1. L12 TiPt3 (Pm-3m), at 4 GPa: HISS+SOC average volume per atom 15 A^3/atom; vs expt.: TiPt3 (Pm-3m) at ambient pressure: volume 14.80 Å³/atom (diffraction)
2. Li₃CuCl₄ (R3m): PET-OMat-S (machine-learned potential) lowest optical phonon frequency at Γ (imaginary shown as negative) 35.75 cm⁻¹
3. Ga7N2P5 (R3m): GFN1-xTB (tight binding) average volume per atom 20 A^3/atom
4. LaYO₂ (R3̄m): PBEsol+U (remark: without LO-TO splitting) ω_max(Γ) 567 cm⁻¹
5. MgCuZnCdSe₄ (I4̄), under 6 GPa: PBEsol (remark: without LO-TO splitting) ω_max(Γ) 322 cm⁻¹
6. SrCa₃S₄ (P4/mmm): PBEsol Debye temperature from elastic wave velocities 419.3 K
7. CaRh₂GaSi (I4mm), under 5 GPa: PBEsol average volume per atom 16 A^3/atom
8. KMg₄Bi₃ (R3̄m): PBEsol (remark: without LO-TO splitting) ω_max(Γ) 271 cm⁻¹